Calculated properties

DFT-PBE gives CdGeH3F3 (Pmmm, No. 47) a mean atomic volume of 15.3 Å³/atom.
PBEsol+D3(BJ) predicts that MgZnSe2 (R3m, No. 160) (at p = 4.5 GPa) has a mean atomic volume of 22.0 Å³/atom.
HSE06@PBE predicts that beta-lutetium borate has a theoretical direct gap Eg,dir of 7.188 eV.
PBEsol+D3(BJ) predicts that BaCaC2O6 (R-3m) has a min. optical phonon freq. at Γ (imag. as negative) of -80.48 cm⁻¹.
DFT (LDA) gives Fe3Pt4Ni5 (Pmmm, No. 47) (uniaxially strained by -1.2% along [001]) a density of states within about 0.4 eV of the Fermi energy of 0.994 states/eV per atom, a spin polarization near the Fermi level of -48.48 % and a largest single-site spin moment (m_max) of 2.926 Bohr magnetons.
DFT-PBE predicts that Ni8GeSi7 (Pm) (+3.6% uniaxial strain along [001]) has a density of states within about 0.4 eV of the Fermi energy of 0.326 states/eV per atom and a uniaxial normal stress (compression negative) of 3.260 GPa.
RPBE gives CaOsO2Te (P4/mmm, No. 123) a net magnetic moment μ of 0.00 μB/atom.
DFT-PBE predicts that PdNiGe (P63/mmc, No. 194) (remark: doubtful: it includes the strain energy of another functional's geometry) has a formation enthalpy of -0.28 eV/atom.
DFT (LDA) gives anatase (titania) (uniaxially strained by +1% along [001]) a theoretical energy band gap of 2.09 eV. Experiment gives unstrained TiO2 (anatase, I41/amd) a band gap of 3.2 eV (bulk).
HSE06@PBE gives Rh2S3 (R-3c) (at 3 GPa) a theoretical energy band gap of 1.10 eV. In experiments on Rh2S3 (Pbcn) at ambient pressure, the band gap is 0.8 eV (300 K, thermal activation).
PBE0@PBE predicts that a 2D form of GeBiSbTe4 has a theoretical direct gap Eg,dir of 1.523 eV.
rev-vdW-DF2 gives CuPd5P2As2 (Fmm2, No. 42) a density of states within about 0.2 eV of the Fermi energy of 0.608 states/eV per atom.